Calculated properties

Q: What does DFT-HSE06 give for PbGeO3 (R-3)?
A: The theoretical band gap is 3.85 eV.
Experiment gives PbGeO3 (phase not stated) an optical gap of 3.94 eV (powder, nanostructure, flower-like microstructures of nanorods 100-300 nm wide, optical absorption edge).

Q: What does DFT-HSE06 give for Mg2Te3O8 (C2/c)?
A: The theoretical band gap is 4.92 eV.

Q: What does DFT-HSE06 give for calcite-type ScBO3?
A: The theoretical band gap is 6.29 eV.

Q: What does DFT-HSE06 give for MgZn3O4 (Cm)?
A: The theoretical band gap is 3.10 eV.
When Mg0.25Zn0.75O (alloy, wurtzite, P63mc) is measured, the band gap is 3.8 eV (film, 300 K, optical absorption).

Q: What does DFT-HSE06 give for Cu2MgSnSe4 (I-42m, no. 121)?
A: The theoretical band gap is 0.98 eV.

Q: What does DFT-HSE06 give for Ta2O5 (Pmmn, no. 59)?
A: The theoretical band gap is 3.78 eV.
In the lab, Ta2O5 (phase not stated) shows a band gap of 4.1 eV (approximate value).

Q: What does DFT-r2SCAN give for CrNbI6 (R3, no. 146)?
A: The theoretical band gap is 0.22 eV.

Task: estimate the DFT-r2SCAN result for UPt2Si (Cmcm).
Answer: theoretical band gap 0.00 eV

Task: estimate the DFT-HSE06 result for luzonite-type InGa3P4.
Answer: theoretical band gap 2.08 eV

Task: estimate the DD-r2SCANH result for Ra2NdTaO6 (Fm-3m, no. 225) (remark: 4f levels left out).
Answer: theoretical band gap 5.85 eV

Q: What does DFT-HSE06 give for Sr2GaTaO6 (I4/m)?
A: The theoretical band gap is 5.73 eV.

Task: estimate the an optimally tuned hybrid with spin-orbit coupling result for SrBi2O6 (P-31m, no. 162).
Answer: theoretical band gap 3.51 eV
Experimentally, it has an optical gap of 2.0 eV (diffuse reflectance).

Q: What does DFT-HSE06 give for MgCdO2 (R-3m, no. 166)?
A: The theoretical band gap is 2.96 eV.

Q: What does DFT-HSE06 give for Ba2CrO4 (P21/c, no. 14)?
A: The theoretical band gap is 3.36 eV.

Task: estimate the DFT-HSE06 result for AgZn2GaSe4 (I-42m, no. 121).
Answer: theoretical band gap 1.84 eV

Q: What does DFT-r2SCAN give for La2Ni12P7 (P-6, no. 174)?
A: The theoretical band gap is 0.00 eV.